First-principles data

Ti4NiAl (I422, no. 97)
functional: PBEsol
remark: without LO-TO splitting
highest zone-center phonon: 432 cm-1

CaAg2Ge2 (I4/mmm, no. 139)
functional: r2SCAN
lattice constant a: 4.315 Å
lattice constant c: 10.94 Å
density: 6.540 g/cm³
mean distance to the nearest neighbour: 2.673 Å
shortest distance from Ge to its first shell of neighbours: 2.393 Å
longest distance from Ge to its first shell of neighbours: 2.650 Å
measured: a = 4.33, c = 10.93 Å (ThCr2Si2 type)

BeTlAlSe4 (I-4, no. 82)
functional: BEEF-vdW
lowest optical phonon at the zone centre (negative if imaginary): 62.80 cm⁻¹

RbCrTeS (Cm, no. 8)
functional: HSE12
magnetic moment: 0.8 μB/atom

Y2LuGaN (P4/mmm, no. 123), constrained to the Y2ScGaN lattice
functional: PBEsol
resistivity times mean free path, ρλ (along c): 22.54 10⁻¹⁶ Ω m²

HfV5 (Cmmm, no. 65)
functional: BLYP
density of states within about 0.2 eV of the Fermi level: 1.700 states/eV per atom

Rb2Li2ThO4 (C2/m, no. 12), +1.5% isotropic strain within the (010) plane
functional: DSH
calculated band gap: 6.7 eV

Cs2GeCl5I (I4mm, no. 107), +1.5% isotropic strain within the (110) plane
functional: HSE06
calculated band gap: 2.2 eV

Hg3SeTe2 (P63mc, no. 186)
functional: r2SCAN
density: 7.721 g/cm³
mean distance to the nearest neighbour: 2.762 Å
lattice constant a: 4.555 Å
lattice constant c: 22.40 Å
mean distance from the Hg site to its 4 nearest neighbours: 2.795 Å

A15 Ta3Pt
functional: LDA
formation energy: -0.4 eV/atom

BaSrPtCl (P21/m)
functional: HSE06
remark: without LO-TO splitting
highest zone-center phonon: 138 cm-1

NaScO2 (P63/mmc)
functional: vdW-DF-cx
volume: 12 Å³/atom
measured: NaScO2 (R-3m): volume = 11.77 Å³/atom (diffraction)

Au3AlGa2O6 (C2/m, no. 12)
functional: HSE06
electron effective mass: 0.46 m_e

Sr2BiTaO6 (C2/m, no. 12)
functional: r2SCAN
formation energy: -2.8 eV/atom

Sc4InN2S (P-6m2, no. 187)
functional: LAK
volume: 16 Å³/atom

MgZnS2 (I-42d, no. 122), +3% [110] uniaxial strain, lateral dimensions fixed
functional: PBEsol
energy relative to the unstrained cell: 5.969 meV/atom
uniaxial stress, positive in tension: 3.011 GPa

TiRu2RhAl2 (Cmmm, no. 65), uniaxial [010] strain of +2.4%
functional: PBEsol
density of states within about 0.2 eV of the Fermi level: 0.410 states/eV per atom
energy relative to the unstrained cell: 6.832 meV/atom
uniaxial stress, positive in tension: 6.721 GPa

In4SnO8 (C2/m, no. 12)
functional: MACE-MPA-0 (machine-learned potential)
shear modulus (Hill average): 42.20 GPa
Young's modulus (Hill average): 110.7 GPa
Poisson's ratio (Hill average): 0.312
longitudinal speed of sound in a polycrystal: 5.070 km/s
transverse speed of sound in a polycrystal: 2.652 km/s
elastic Debye temperature: 357.9 K

KAlSiO4 (I-4, no. 82)
functional: WC
formation energy: -2.8 eV/atom
measured: KAlSiO4 (kaliophilite): formation enthalpy = -2124.7 kJ/mol (298.15 K)

NbB4 (P63/mmc, no. 194)
functional: r2SCAN
density: 5.143 g/cm³
mean distance to the nearest neighbour: 1.836 Å
lattice constant a: 2.980 Å
lattice constant c: 11.43 Å
mean distance from the Nb site to its 8 nearest neighbours: 2.379 Å

NaLiAg2HfS4 (P-42m, no. 111), +2% (001) biaxial strain, out-of-plane dimension fixed
functional: HSE06
calculated smallest direct gap: 3.658 eV

LaScCu2 (P4/mmm, no. 123)
functional: r2SCAN
resistivity times mean free path, ρλ (in the basal plane): 9.713 10⁻¹⁶ Ω m²
resistivity times mean free path, ρλ (along c): 13.38 10⁻¹⁶ Ω m²

Ag4InBi3Sb4 (Pm, no. 6)
functional: AM05
formation energy: 0.1 eV/atom

InGa2B2As5 (R3m, no. 160), constrained to the InGa2B2P5 lattice
functional: r2SCAN
density of states within about 0.2 eV of the Fermi level: 0.068 states/eV per atom